formula, space group, system, functional, remark, result, lab value
Al₃Zr₂Hf₂, "P6/mmm, no. 191", -, HSE06, -, calculated band gap 0.0 eV, -
Ni2RhAl, P4/mmm, -, HISS, doubtful: it relaxed to a cell whose proportions differ from the given one's by over 8%, net magnetization 0.4 μB per atom, -
W₂AlTa, "Fm3̄m, no. 225", -, PBEsol, -, average volume per atom 16 Å^3/atom, -
PtCaBaO₃, "C2/m, no. 12", -, HSE06, -, average distance from the Ca site to its 7 nearest neighbors 2.511 angstrom, -
W₃Ta₂Ti, "Cmm2, no. 35", -, EAM (force field), -, Hill shear modulus 90.79 GPa; Young's modulus (Voigt–Reuss–Hill average) 238.8 GPa; Poisson's ratio ν_H in the Hill approximation 0.315; aggregate compressional wave velocity V_P 4.610 km s⁻¹; S-wave velocity of the polycrystalline material 2.395 km s⁻¹; Debye temperature Θ_D from the average sound velocity 311.5 K, -
ThNCl, "P4/nmm, no. 129", -, r²SCAN, -, length of lattice vector a 4.089 angstrom; c 7.010 angstrom; density ρ 7.977 g/cm^3; average nearest-neighbor distance 2.635 angstrom; average distance d_avg from Cl to the 13 nearest atoms 3.312 angstrom, "a = 4.097, c = 6.895 Å (PbFCl type)"
Ga7P3N2Sb2, R3m, -, r²SCAN, -, "near-Fermi-level density of states (DOS, window half-width ≈ 0.4 eV) 0.081 states/eV per atom", -
CuAl3As2Te2, P-4m2, -, PBEsol, doubtful, static dielectric constant ε_0 12, -
TaNb3, Cmcm, -, vdW-DF-cx, -, average volume per atom 18 Å^3/atom, -
CsRb2InBrCl3, Pm, -, r2SCAN+rVV10, doubtful, hole effective mass (harmonic mean over directions) 2.181 m₀, -
Mo₃Ru₂Nb, "Amm2, no. 38", -, PET-OMAD-S (machine-learned potential), without LO-TO splitting, highest phonon wavenumber at q = 0 (without LO–TO splitting) 241 cm-1, -
KNCO, "R3m, no. 160", -, r²SCAN, -, formation enthalpy -1.1 eV per atom, -
In2GaAlP3As, Cm, -, PBEsol, without LO-TO splitting, highest phonon wavenumber at q = 0 (without LO–TO splitting) 397 cm-1, -
V₂MgBr₆, "C2/m, no. 12", -, HISS, not the ground state, maximum local spin moment 2.742 μ_B, -
In₅Sb₃S₃, "Pmm2, no. 25", with the lattice vectors of In₅Sb₃Se₃, CAM-B3LYP, -, calculated minimum direct band gap 2.789 eV, -
Sn₂Ca₃O₇, "Cmmm, no. 65", -, r²SCAN, -, electron effective mass 0.31 m₀, -
ScK₂SbTe₂S₂, "P2/m, no. 10", -, r²SCAN, -, max. Γ phonon freq. (computed cell) 253.5 cm-1, -
PtSrO₃, "Cmcm, no. 63", -, r²SCAN, -, length of lattice vector a 3.205 angstrom; unit-cell parameter b 10.28 angstrom; c 7.561 angstrom; density ρ 8.818 g/cm^3; average nearest-neighbor distance 2.124 angstrom, -
PtSeSO8, Cm, "+1.6% biaxial strain in the (010) plane, other dimensions held", PET-OMat-S+D3(BJ) (machine-learned potential), without LO-TO splitting, highest phonon wavenumber at q = 0 (without LO–TO splitting) 1266 cm-1, -
MoO₃, "Cc, no. 9", -, HISS, -, calculated minimum direct band gap 4.292 eV, "MoO3 (orthorhombic alpha-MoO3, Pnma): smallest direct gap 3.2 eV (nanostructure, diffuse reflectance spectroscopy)"
MgIn2SnAs4, I-42m, +0.5% biaxial strain in the (001) plane, PBEsol, -, lowest optical-branch frequency at the BZ center (negative for an imaginary mode) 53.60 cm-1, -
D022 Pd₃V, "I4/mmm, no. 139", (001) plane strained biaxially by +1%, r²SCAN, -, net magnetization 0.3 μB per atom, -
LaRu3B2, P6/mmm, -, PBEsol, -, basal-plane resistivity due to electron-phonon scattering at room temperature 38.36 μΩ cm; c-axis ρ_e-ph at room temperature 23.05 μΩ cm; electron-phonon coupling parameter 0.595; conduction-electron mean free path at room temperature 3.721 nm, -
MgBeSi2As4, I-4, -, r2SCAN+rVV10, -, hole effective mass (harmonic mean over directions) 0.271 m₀, -
ordered Al₀.₅Ga₀.₅SbO₄, "P2, no. 3", "biaxially strained by +1% in the (001) plane, cell otherwise fixed", PBEsol, -, strain-induced change in total energy 2.922 meV/atom; mean in-plane stress σ_∥ (positive = tensile) 4.407 GPa, -
Ag₃LiPd₄Zr₄, "Imm2, no. 44", -, HSE06, -, formation enthalpy -0.5 eV per atom, -
Zn₆MgSe₅Te₂, "R3m, no. 160", -, rev-vdW-DF2, doubtful: it includes the strain energy of another functional's geometry, formation enthalpy -0.6 eV per atom, -
SnPdAg, "R3̄m, no. 166", -, BEEF-vdW, -, "near-Fermi-level density of states (DOS, window half-width ≈ 0.2 eV) 0.386 states/eV per atom", -
InAl₅As₃Bi₃, "P3m1, no. 156", -, PET-OMAD-S (machine-learned potential), -, Hill shear modulus 24.37 GPa; Young's modulus (Voigt–Reuss–Hill average) 62.83 GPa; C11 84.04 GPa; C12 32.61 GPa; C13 29.33 GPa; C33 96.70 GPa, -
Rb2PdCl3Br, Amm2, -, PBEsol, -, bulk modulus B 12 GPa, -
NaLiAu2F8, C2/m, +3.6% biaxial strain in the (001) plane, SevenNet-0 (machine-learned potential), -, strain-induced change in total energy 7.483 meV/atom; mean in-plane stress σ_∥ (positive = tensile) 2.024 GPa, -
AgBO₂, "C2/c, no. 15", -, r2SCAN+rVV10, -, average volume per atom 12 Å^3/atom, -